Computed values

rhombohedral As2 In5 N1 P2 in R3m, rhombohedral, -2.4% biaxial strain parallel to (0001), zero out-of-plane strain / r2SCAN+SOC / theoretical band-gap energy 0.00 eV
monoclinic Cs2 In1 Te2 Tl1 in Pm, monoclinic / PBEsol+D3(BJ) (remark: doubtful: it includes the strain energy of another functional's geometry) / formation enthalpy -0.54 eV/atom
monoclinic As1 Bi1 Sr2 Zn1 in P2₁/m, monoclinic / r2SCAN+D3(BJ) / theoretical band-gap energy 0.51 eV
monoclinic Sn2 Te6 Zr1 in C2/m, monoclinic / HSE06+D3(BJ) / formation enthalpy -0.40 eV/atom
RuCoGa2 in P4/mmm / HSE06 / elastic modulus C13 145.9 GPa / elastic modulus C33 366.1 GPa / elastic modulus C44 129.3 GPa / Hill-averaged Poisson ratio 0.269 / longitudinal sound velocity v_l (polycrystalline) 6.144 km s⁻¹ / polycrystalline shear wave velocity 3.455 km s⁻¹
trigonal S3 Se3 Ti1 Zr2 in P3m1, trigonal, cell parameters taken from HfZr₂S₃Se₃ / HSE06+D3(BJ) / theoretical E_g (direct) 0.924 eV
tetragonal In3 N2 P1 in I4̄m2, tetragonal / HSE06 (remark: without LO-TO splitting) / top zone-centre optical mode 520 cm^-1
rhombohedral Al4 As4 Cd1 S1 in R3m, rhombohedral / SCAN / electron effective mass m* 0.34 mₑ
monoclinic Mg3 S2 Se4 Zn3 in Cm, monoclinic, uniaxial ε_[010] = +2%, ε_⊥ = 0 / r²SCAN / strain energy per atom 2.680 meV atom⁻¹ / applied uniaxial stress (σ > 0 for tension) 1.810 GPa
tetragonal P1 Si1 Te2 Ti2 in P4̄m2, tetragonal / HSE06+D3(BJ) / lowest optical phonon frequency at Γ (imaginary shown as negative) 83.83 cm^-1
monoclinic Ag1 Ba2 Cu3 O4 in C2/m, monoclinic, at p = 3 GPa / HSE06 / theoretical E_g (direct) 2.916 eV
orthorhombic Al4 Cu1 La2 Pd1 in Amm2, orthorhombic / PET-MAD-S 1.6 (machine-learned potential) / bulk modulus K 75 GPa
cubic BaFeO₃ in Pm3̄m, cubic, at p = 1.5 GPa / r2SCAN+SOC / total magnetic moment per atom 0.80 μB per atom [expt.: BaFeO3 (cubic perovskite, Pm-3m) at ambient pressure: saturation moment per atom = 0.7 μB (powder, in a saturating field, magnetisation)]
monoclinic Bi2 In4 Sr1 in C2/m, monoclinic / WC / near-Fermi-level density of states (DOS, window half-width ≈ 0.2 eV) 0.513 states/eV per atom
trigonal Au1 Co1 In3 in P3m1, trigonal, at p = 6 GPa / PBEsol / near-Fermi-level density of states (DOS, window half-width ≈ 0.2 eV) 0.323 states/eV per atom / free-carrier plasma energy averaged over all directions 4.349 eV / intraband plasma energy for polarisation parallel to the basal plane 4.786 eV / c-axis Drude plasma frequency 3.305 eV / product of resistivity and electron mean free path, averaged over directions 18.50 10⁻¹⁶ Ω m² / ρ_0λ within the basal plane 15.47 10⁻¹⁶ Ω m²
LiIBr2 in P63/mmc, +2% uniaxial strain along [1-100] / MACE-MPA-0 (machine-learned potential) / strain energy per atom 0.647 meV atom⁻¹ / applied uniaxial stress (σ > 0 for tension) 0.325 GPa